Compound, Space group, System, measured, Functional, Atomic volume [Å³/atom]
Pb4PtS4Se, R-3m, -, -, HSE, 24.3
WN, Pnma, -, WN (P-6m2): volume 10.23 Å³/atom (diffraction), TPSS, 10.1
Al3BNP3, Cm, -, -, GGA-PBEsol, 15.5
MgCdSeS, Pc, -, -, optPBE-vdW, 25.7
MgY3N, Pm-3m, ε_biax = +3% in the (001) plane, -, GGA-PBEsol, 23.3
theta-aluminium oxide, -, -, volume 9.37 Å³/atom (diffraction), GGA-PBEsol, 9.4
ordered CuGaS0.5Te1.5, C2, ε_biax = +2% in the (001) plane, -, r²SCAN, 25.5
Zn4CuSi, P4/mmm, -, -, r2SCAN+SOC, 15.8
GeSi2, I41/amd, uniaxially strained by +1% along [100], -, GGA-PBEsol, 21.0
Zr3C2, P-3m1, ε_biax = +1.5% in the (11-20) plane, -, PET-MAD-S 1.6 (machine-learned potential), 16.4
zinc fluorotitanate, Fm-3m, -, -, HSE, 14.7
ordered CaHf0.5Zr0.5Sb1.5P0.5, Pm, -, -, HSE, 26.2